DFT results

When rhombohedral ordered Mg0.2Cd0.2Zn0.6S in No. 160 is calculated with MACE-MPA-0+D3(BJ) (machine-learned potential), the elastic constant C44 is 18.14 GPa.
We ran PET-OMat-S (machine-learned potential) on CuMnSe2 in P3m1 and found that its elastic constant C44 is 2.66 GPa, its Poisson's ratio (Hill average) is 0.442, its longitudinal speed of sound in a polycrystal is 3.671 km/s, its transverse speed of sound in a polycrystal is 1.181 km/s and its elastic Debye temperature is 142.0 K.
We ran PBEsol on Ba3GeS4 in Pm-3m and found that its elastic constant C44 is 16.34 GPa, its Poisson's ratio (Hill average) is 0.278, its longitudinal speed of sound in a polycrystal is 4.405 km/s, its transverse speed of sound in a polycrystal is 2.444 km/s and its elastic Debye temperature is 262.3 K.
We ran MACE-MPA-0 (machine-learned potential) on trigonal Ga2InSbAs2 in No. 156 and found that its elastic constant C44 is 21.32 GPa.
When trigonal Ga2CaSi2O8 in No. 165 is calculated with MACE-MPA-0 (machine-learned potential), the elastic constant C44 is 32.64 GPa.
We ran PET-MAD-S 1.6 (machine-learned potential) on rhombohedral ordered Cd0.625Mg0.375S0.875Se0.125 in No. 160 and found that its elastic constant C44 is 14.48 GPa, its Poisson's ratio (Hill average) is 0.371, its longitudinal speed of sound in a polycrystal is 4.511 km/s, its transverse speed of sound in a polycrystal is 2.043 km/s and its elastic Debye temperature is 235.3 K.
We ran PBE on cubic WNb in No. 221 and found that its elastic constant C44 is 65.51 GPa, its Poisson's ratio (Hill average) is 0.349, its longitudinal speed of sound in a polycrystal is 5.006 km/s, its transverse speed of sound in a polycrystal is 2.408 km/s and its elastic Debye temperature is 313.5 K.
We ran PET-OMAD-S (machine-learned potential) on trigonal Pb3Mg3S5Se in No. 156 and found that its elastic constant C44 is 46.05 GPa.
When rhombohedral In3ScO6 in No. 146 is calculated with SevenNet-0+D3(BJ) (machine-learned potential), the elastic constant C44 is 57.77 GPa, the Poisson's ratio (Hill average) is 0.341, the longitudinal speed of sound in a polycrystal is 6.114 km/s, the transverse speed of sound in a polycrystal is 3.002 km/s and the elastic Debye temperature is 429.8 K.
When Al4AsP3 in P-43m is calculated with PBE, the elastic constant C44 is 58.26 GPa, the Poisson's ratio (Hill average) is 0.259, the Vickers hardness (empirical estimate) is 6.826 GPa, the longitudinal speed of sound in a polycrystal is 7.223 km/s, the transverse speed of sound in a polycrystal is 4.120 km/s and the elastic Debye temperature is 490.3 K.
When rhombohedral ordered InTe0.5Se0.5 in No. 160 is calculated with PET-OMat-S+D3(BJ) (machine-learned potential), the elastic constant C44 is 11.21 GPa and the Poisson's ratio (Hill average) is 0.265.
When rock-salt zirconium nitride in No. 225 is calculated with LDA, the elastic constant C44 is 128.2 GPa, the Poisson's ratio (Hill average) is 0.252, the longitudinal speed of sound in a polycrystal is 8.198 km/s, the transverse speed of sound in a polycrystal is 4.718 km/s and the elastic Debye temperature is 691.6 K. As measured, it has a C44 of 138 GPa (295 K, neutron scattering), a Poisson's ratio of 0.22 (sound velocity) and a Debye temperature of 515 K (B1, calorimetric, computed per mole of metal atoms only, low-temperature specific heat).
We ran LDA on Mn in Fm-3m and found that its elastic constant C44 is 199.2 GPa, its Poisson's ratio (Hill average) is 0.313, its longitudinal speed of sound in a polycrystal is 7.760 km/s, its transverse speed of sound in a polycrystal is 4.046 km/s and its elastic Debye temperature is 624.0 K. When Mn (A12, I-43m) is measured, the transverse speed of sound is 3280 m/s. When Mn (I-43m) is measured, the longitudinal speed of sound is 5.56 km/s (298 K). When Mn (cubic (complex), I-43m) is measured, the Debye temperature is 410 K (calorimetric). When Mn (α, complex cubic, I-43m) is measured, the Poisson's ratio is 0.24.
When tetragonal YScN2 in No. 123 is calculated with MACE-MPA-0 (machine-learned potential), the elastic constant C44 is 149.0 GPa, the Poisson's ratio (Hill average) is 0.192, the longitudinal speed of sound in a polycrystal is 8.597 km/s, the transverse speed of sound in a polycrystal is 5.310 km/s and the elastic Debye temperature is 736.1 K.
We ran SevenNet-l3i5 (machine-learned potential) on tetragonal NiCoBa2Te4 in No. 99 and found that its elastic constant C44 is 7.75 GPa, its Poisson's ratio (Hill average) is 0.341, its longitudinal speed of sound in a polycrystal is 2.885 km/s, its transverse speed of sound in a polycrystal is 1.417 km/s and its elastic Debye temperature is 153.4 K.
When rhombohedral AlCu3Pt in No. 160 is calculated with EAM (force field), the elastic constant C44 is 25.20 GPa, the Poisson's ratio (Hill average) is 0.368, the longitudinal speed of sound in a polycrystal is 3.745 km/s, the transverse speed of sound in a polycrystal is 1.709 km/s and the elastic Debye temperature is 243.0 K.
We ran PBEsol on Ga3P2Sb in I-4m2 (on the lattice of Ga3As2Sb) and found that its elastic constant C44 is 45.89 GPa, its Poisson's ratio (Hill average) is 0.172, its longitudinal speed of sound in a polycrystal is 4.696 km/s, its transverse speed of sound in a polycrystal is 2.956 km/s and its elastic Debye temperature is 333.0 K.
When rhombohedral In2Ga3As3Bi2 in No. 160 is calculated with PET-OMat-S (machine-learned potential), the elastic constant C44 is 10.53 GPa, the Poisson's ratio (Hill average) is 0.370, the longitudinal speed of sound in a polycrystal is 2.975 km/s, the transverse speed of sound in a polycrystal is 1.349 km/s and the elastic Debye temperature is 146.3 K.
We ran r²SCAN on B32 lithium aluminide and found that its elastic constant C44 is 60.71 GPa, its Poisson's ratio (Hill average) is 0.179, its longitudinal speed of sound in a polycrystal is 7.660 km/s, its transverse speed of sound in a polycrystal is 4.791 km/s and its elastic Debye temperature is 622.9 K.
When tetragonal Co2Ba2OS2F2 in No. 139 is calculated with PET-OMat-S (machine-learned potential), the elastic constant C44 is 32.04 GPa.
When trigonal MnCdTe2 in No. 156 is calculated with PET-OMat-S (machine-learned potential) (remark: not the ground state), the elastic constant C44 is 9.87 GPa.
We ran PET-MAD-S 1.6 (machine-learned potential) on hexagonal Sr2NaAsI2 in No. 187 and found that its elastic constant C44 is 4.71 GPa, its Poisson's ratio (Hill average) is 0.336, its longitudinal speed of sound in a polycrystal is 3.052 km/s, its transverse speed of sound in a polycrystal is 1.518 km/s and its elastic Debye temperature is 154.3 K.
When tetragonal HgLiNaTe2 in No. 115 is calculated with PET-OMAD-S (machine-learned potential), the elastic constant C44 is 11.75 GPa, the Poisson's ratio (Hill average) is 0.321, the longitudinal speed of sound in a polycrystal is 2.889 km/s, the transverse speed of sound in a polycrystal is 1.483 km/s and the elastic Debye temperature is 158.9 K.
We ran MACE-MPA-0 (machine-learned potential) on rhombohedral Fe2BiTiO6 in No. 146 and found that its elastic constant C44 is 21.02 GPa.
When ScGa5N6 in P3m1 is calculated with PET-MAD-S 1.6 (machine-learned potential), the elastic constant C44 is 57.62 GPa, the Poisson's ratio (Hill average) is 0.298, the longitudinal speed of sound in a polycrystal is 7.172 km/s, the transverse speed of sound in a polycrystal is 3.848 km/s and the elastic Debye temperature is 560.8 K.
We ran PET-OMAD-S (machine-learned potential) on SnGeSi14 in P-42m and found that its elastic constant C44 is 55.94 GPa, its Poisson's ratio (Hill average) is 0.267, its Vickers hardness (empirical estimate) is 6.841 GPa, its longitudinal speed of sound in a polycrystal is 7.011 km/s, its transverse speed of sound in a polycrystal is 3.953 km/s and its elastic Debye temperature is 475.1 K.
When Zr5SiN8 in F-43m is calculated with PBEsol, the elastic constant C44 is 83.38 GPa, the Poisson's ratio (Hill average) is 0.325, the longitudinal speed of sound in a polycrystal is 7.768 km/s, the transverse speed of sound in a polycrystal is 3.954 km/s and the elastic Debye temperature is 567.9 K.
We ran PET-MAD-S 1.6+D3(BJ) (machine-learned potential) on trigonal GeSSe in No. 156 and found that its elastic constant C44 is 8.55 GPa.
We ran PBEsol on trigonal Cd6S2Se3Te in No. 156 and found that its elastic constant C44 is 12.64 GPa, its Poisson's ratio (Hill average) is 0.373, its longitudinal speed of sound in a polycrystal is 3.612 km/s, its transverse speed of sound in a polycrystal is 1.624 km/s and its elastic Debye temperature is 179.6 K.
We ran PBEsol on AuAlGa in F-43m and found that its elastic constant C44 is 39.55 GPa, its Poisson's ratio (Hill average) is 0.376, its longitudinal speed of sound in a polycrystal is 4.003 km/s, its transverse speed of sound in a polycrystal is 1.785 km/s and its elastic Debye temperature is 227.9 K.
When trigonal tellurium in No. 152 is calculated with PBEsol (remark: doubtful), the elastic constant C44 is 45.49 GPa, the Poisson's ratio (Hill average) is 0.236, the longitudinal speed of sound in a polycrystal is 3.202 km/s, the transverse speed of sound in a polycrystal is 1.883 km/s and the elastic Debye temperature is 195.6 K. Experimentally, Te (P3121) has a C44 of 31.2 GPa (trigonal, single crystal), a Poisson's ratio of 0.33 (hexagonal), a longitudinal speed of sound of 2610 m/s, a transverse speed of sound of 1.41 km/s (polycrystal, 98% dense, ultrasonic pulse-echo) and a Debye temperature of 153 K (trigonal).
When trigonal CoRu2MnGe2 in No. 156 is calculated with SevenNet-l3i5 (machine-learned potential), the elastic constant C44 is 41.27 GPa.